{"formula": "orthorhombic TaTiSi4", "sg": "Amm2", "xc": "PBE", "volume per atom [Å³ per atom]": 15}
{"formula": "hexagonal diamond elemental silicon", "sg": "P63/mmc", "xc": "PBEsol", "volume per atom [Å³ per atom]": 20, "experimental value": "Si (Fd-3m): volume 20.02 Å³/atom (298 K, diffraction)"}
{"formula": "hexagonal VWP2Cl2", "sg": "P-6m2", "xc": "PBE+D3(BJ)", "E_form [eV atom⁻¹]": -0.1}
{"formula": "KSn2", "sg": "Fd-3m", "xc": "r²SCAN", "computed band gap [eV]": 0.0}
{"formula": "monoclinic GaAlSe3", "sg": "C2/m", "xc": "PBE", "E_form [eV atom⁻¹]": -0.6}
{"formula": "trigonal SnSi2", "sg": "P-3m1", "xc": "GFN1-xTB (tight binding)", "isotropic shear modulus μ (Hill approximation) [GPa]": 29.24, "modulus of elasticity (Hill average) [GPa]": 76.78, "elastic modulus C11 [GPa]": 106.0, "elastic modulus C12 [GPa]": 46.26, "elastic modulus C13 [GPa]": 43.91, "elastic modulus C33 [GPa]": 138.4}
{"formula": "α-AuO2F6", "case": "uniaxial strain ∥ [100]: -3%, transverse dimensions constant", "xc": "r²SCAN+D3(BJ)", "remark": "doubtful: the average over energy may be far from the value at the Fermi level itself, and can even change the other way", "DOS near E_F (about ±0.2 eV) [states/eV per atom]": 0.671}
{"formula": "WO3", "sg": "Pm-3m", "case": "+2% biaxial strain in the (110) plane", "xc": "PBE", "strain energy E_s [meV atom⁻¹]": 13.56, "average in-plane stress (tensile positive) [GPa]": 7.996}